Crystal	Symmetry	Case	Theory	Remark	Result	measured
dysprosium aluminum oxide DyAlO3	R-3c, No. 167	-	DFT (PBE)	-	maximum atom-resolved spin moment 4.900 μ_B	DyAlO3 (Pnma): ordered moment 8.2 μB (for Dy, 1.5 K)
CsCl-type FeRh	-	(110) surface plane, slab thickness = 10.5 Å	DFT (PBEsol)	-	surface energy per unit area 2.27 J/m²	-
cubic AlP	-	Al(i)^{0} defect, 54-atom cell, Al-rich growth conditions	PET-OMat-S (machine-learned potential)	-	ΔE_f 2.78 eV	-
Na2MgSiO4	Pc	neutral Na vacancy (site 2 of 2), 32-atom cell, from the pure elements	DFT (PBE)	-	ΔE_f 4.15 eV	-
Cd3ZnS2Se2	Cm	(010) surface, 10.3 Å film	DFT (PBEsol)	-	nearest-neighbor distance averaged over all atoms 2.428 Å; film thickness (nucleus to nucleus) 8.801 Å; closest atom–atom distance 2.244 Å	-
ordered In0.5Al0.5Sb	Cm, No. 8	-	DFT (LDA)	-	lattice parameter a 7.706 Å; unit-cell parameter b 4.449 Å; unit cell dimension c 7.705 Å; theoretical density 5.137 g/cm3; nearest-neighbor distance averaged over all atoms 2.687 Å; average distance between Sb and its 4 nearest neighbours 2.726 Å	-
ordered Pt2Ge0.25Si0.75	C2/m, No. 12	Ge(Pt)^{0} defect (next to 2 Ge, 6 Pt and 2 Si), pure-element reservoirs, 24-atom supercell	r2SCAN+rVV10	doubtful: it includes the strain energy of another functional's geometry	ΔE_f 2.59 eV	-
rutile VO2	P42/mnm	-	PW91	-	mean density of states in a window of roughly ±0.4 eV centred on E_F 0.543 states/eV per atom; electron spin polarization in an energy window around E_F 86.13 %; maximum atom-resolved spin moment 1.025 μ_B	-
ordered Zr0.5Ti0.5Si	Pmn2_1, No. 31	-	DFT (PBEsol)	-	lattice parameter a 3.700 Å; unit-cell parameter b 6.697 Å; unit cell dimension c 5.141 Å; theoretical density 5.090 g/cm3; nearest-neighbor distance averaged over all atoms 2.525 Å; closest atom–atom distance 2.426 Å	-
ordered InP0.8As0.2	Imm2, No. 44	(100) surface plane, slab thickness = 6.4 Å	RPBE	-	VBM depth below vacuum 4.95 eV	-
In4B2As5P	P1	-	DFT (PBEsol)	-	mean atomic volume 22.0 A^3/atom	-
platinum palladium silicide PtPdSi2	Pmn2_1, No. 31	(100) surface plane, slab thickness = 3.6 Å	DFT (PBE)	-	mean density of states in a window of roughly ±0.2 eV centred on E_F 0.652 states/eV per atom	-
Tl3NbS2Se2	Fmm2	neutral S-on-Tl antisite (6-fold site), 32-atom cell	DFT (PBEsol)	-	theoretical largest energy gap near the Fermi level 1.669 eV; theoretical highest occupied to lowest unoccupied eigenvalue gap 0.026 eV	-
cesium tin iodide Cs2SnI6	Fm-3m, No. 225	(111) surface plane, slab thickness = 7.0 Å	DFT (r2SCAN)	-	theoretical band gap 0.94 eV	-
LiAlSiGeO6	C2, No. 5	-	DFT (PBE)	-	mean atomic volume 10.6 A^3/atom	-
barium zirconium tantalum oxide Ba2ZrTaO6	Fm-3m, No. 225	-	MACE-MPA-0 (machine-learned potential)	-	Debye temperature from elastic wave velocities 435.8 K	-
gallium niobium oxide GaNbO4	I-4m2, No. 119	(100) surface plane, slab thickness = 5.7 Å	DFT (PBEsol)	-	VBM depth below vacuum 6.52 eV	-
ordered W0.5Mo0.5Se2	C2/m, No. 12	atomically thin sheet, number of layers: 1	PBE+D3(BJ)	-	cleaving energy 0.56 J/m²	-
3R-CuScO2	-	Vac(O)^{0} defect, 28-atom supercell	PBEsol+U	-	theoretical largest energy gap near the Fermi level 1.632 eV; theoretical highest occupied to lowest unoccupied eigenvalue gap 1.632 eV	undoped CuScO2 (3-layer polytype, R-3m): optical gap 3.88 eV (powder, UV-vis absorption spectra)
Ge3N4	P31c	C substituting for N (site 4 of 4), 1 in 16	DFT (LDA)	-	total magnetic moment per cell 1 μ_B; maximum atom-resolved spin moment 0.251 μ_B	-
Li4SiGeO6	Cm	-	MACE-MPA-0 (machine-learned potential)	-	v_t (polycrystal) 4.002 km/s; Debye temperature from elastic wave velocities 600.0 K	-
Mn2Fe3Co3	R-3m	-	MEAM (force field)	-	mean atomic volume 11.7 A^3/atom	-
rock salt RbH	-	(110) surface plane, slab thickness = 8.4 Å	MACE-MPA-0+D3(BJ) (machine-learned potential)	-	surface energy per unit area 0.39 J/m²	-
α-quartz SiO2	-	(0001) surface plane, slab thickness = 14.7 Å	DFT (r2SCAN)	doubtful: it includes the strain energy of another functional's geometry	surface energy per unit area 2.51 J/m²	SiO2 (quartz, P3121): mean surface energy 0.78 J/m² (powder)
Bi2Sb4Te9	P1, No. 1	Vac(Te)^{0} defect (site 1 of 9), 30-atom supercell	r2SCAN+D3(BJ)	-	average nearest-neighbor outward relaxation at the defect site -0.151 Å; largest displacement magnitude among host-lattice atoms 0.445 Å	-
BaSrHfZrO6	I-4	(100) surface, 5.9 Å film	DFT (PBEsol)	doubtful: it includes the strain energy of another functional's geometry	surface energy per unit area 1.07 J/m²	-
intermetallic HfAl	-	film, in (11-20) orientation,, ~8 Å thick, outermost Al replaced by Mn	DFT (r2SCAN)	-	electron spin polarization in an energy window around E_F -11.89 %; maximum atom-resolved spin moment 3.558 μ_B	-
zirconium platinum silicide ZrPtSi	F-43m, No. 216	(110) surface plane, slab thickness = 10.7 Å	DFT (PBEsol)	-	CBM depth below vacuum 3.79 eV	-
D03-ordered Fe3Co	-	-	DFT (PBE)	-	maximum atom-resolved spin moment 2.641 μ_B	-
LaFe4P12	Im-3	Se substituting for P, 1 in 24	MACE-MPA-0 (machine-learned potential)	-	ΔE_sub 0.62 eV	-
Sb4Se3Te3	Cm	sheet, 2 layers	PBE+D3(BJ)	-	theoretical direct band gap 0.362 eV	-
Pb3Se2Te	Immm	neutral Pb vacancy (site 2 of 2), 30-atom cell	WC	-	theoretical largest energy gap near the Fermi level 0.680 eV; theoretical highest occupied to lowest unoccupied eigenvalue gap 0.000 eV	-